DFT results

baddeleyite (zirconium dioxide), (001) facet, 5.3 Å film by DFT (PBE) (remark: doubtful: a label or description may not fit the structure that was computed) → electron affinity 3.1 eV [measured: ZrO2 (phase not stated): electron affinity 2.5 eV]
hcp thallium metal by DFT (PBEsol) → volume 28 Å³ per atom [measured: volume 28.04 Å³/atom (5 K, diffraction)]
iron diantimonide in Pnnm, No. 58 by DFT (PBE) → volume 21 Å³ per atom [measured: volume 20.32 Å³/atom (diffraction)]
Ge2SeTe in Cm, No. 8, neutral Se on the Te site (site 1 of 3), 36-atom cell, from the pure elements by optB88-vdW (remark: doubtful: it includes the strain energy of another functional's geometry) → formation energy -0.4 eV